First-principles data

Task: estimate the EAM (force field) result for TiAgAl2 (R3m).
Answer: mean atomic volume 17.1 Å^3/atom

Q: What does CHGNet 0.3.0 (machine-learned potential) give for Ni2Ge (Pnma) (+1.5% biaxial strain in the (010) plane)?
A: The mean atomic volume is 12.0 Å^3/atom.

Task: estimate the LDA result for B2 LuIr (Pm-3m).
Answer: mean atomic volume 17.7 Å^3/atom
Experimentally, LuIr (Pm-3m) has a volume of 18.50 Å³/atom (diffraction).

Task: estimate the r2SCAN+rVV10 result for ZnSiN2 (P-6m2) (P = 3 GPa).
Answer: mean atomic volume 11.3 Å^3/atom